DFT results

compound & space group & lab value & method & volume [Å³/atom] \\
\hline
Sc2TiBe3 & P63/mmc & - & r2SCAN & 14.8 \\
Fe2NiGa inverse Heusler alloy & - & Fe2NiGa (Fm-3m): volume 12.07 Å³/atom (diffraction) & PBE & 11.9 \\
Cr1 Fe1 K1 P2 & #129 & - & r2SCAN & 20.4 \\
Ce2FeGa6 & Fm-3m & - & r2SCAN & 19.3 \\